{"compound": "Sc2GeSb", "space_group": "R-3m", "method": "DFT-PBEsol", "density of states within about 0.2 eV of the Fermi level [states/eV per atom]": 0.546, "mean Fermi velocity [10⁵ m/s]": 5.162}
{"compound": "La2InN", "space_group": "P63/mmc", "method": "DFT (r2SCAN)", "density [g/cm³]": 6.551, "mean distance to the nearest neighbour [Å]": 2.833, "lattice constant a [Å]": 3.734, "lattice constant c [Å]": 17.07, "mean distance from the La site to its 3 nearest neighbours [Å]": 2.592}
{"compound": "Hf2ZrTe3S2Se", "space_group": "Cm", "method": "HSE06+D3(BJ)", "volume [Å³/atom]": 25.7}
{"compound": "tetragonal La₂Mg₃Ba", "space_group": "P4/mmm, No. 123", "method": "hybrid DFT (HSE06)", "density of states within about 0.4 eV of the Fermi level [states/eV per atom]": 0.818}
{"compound": "monoclinic Pt₂RbKCs₂C₄", "space_group": "Cm, No. 8", "system": "-3% biaxial strain in the (010) plane", "method": "DFT (r2SCAN)", "volume [Å³/atom]": 26.4}
{"compound": "Hf2CoCuGe2", "space_group": "P3m1", "method": "hybrid DFT (HSE06)", "density of states within about 0.2 eV of the Fermi level [states/eV per atom]": 0.186}
{"compound": "γ-AlTi", "space_group": "P4/mmm, No. 123", "system": "+2.4% shear strain between [001] and [110]", "method": "DFT (LDA)", "computed band gap [eV]": 0.00, "experiment": "unstrained AlTi (phase not stated): band gap = 0 eV (metallic, no gap)"}
{"compound": "trigonal V₂Mo₄C₃", "space_group": "P31m, No. 157", "method": "DFT-PBEsol", "computed band gap [eV]": 0.00}
{"compound": "rhombohedral SnZnO₃", "space_group": "R32, No. 155", "method": "HISS", "computed smallest direct gap [eV]": 4.122, "experiment": "SnZnO3 (R-3): band gap = 3.7 eV (powder, optical absorption)"}
{"compound": "orthorhombic Sc₃AsS₂", "space_group": "Immm, No. 71", "method": "DFT (LDA)", "density of states within about 0.2 eV of the Fermi level [states/eV per atom]": 0.466}
{"compound": "rhombohedral Cu₃K₃As₂", "space_group": "R3̄m, No. 166", "method": "hybrid DFT (HSE06)", "volume [Å³/atom]": 25.3}
{"compound": "orthorhombic AlY₂Si₂", "space_group": "Immm, No. 71", "system": "-0.5% biaxial strain in the (001) plane", "method": "DFT-PBEsol", "density of states within about 0.2 eV of the Fermi level [states/eV per atom]": 0.478, "energy relative to the unstrained cell [meV/atom]": 0.588, "mean in-plane stress, positive in tension [GPa]": -0.933}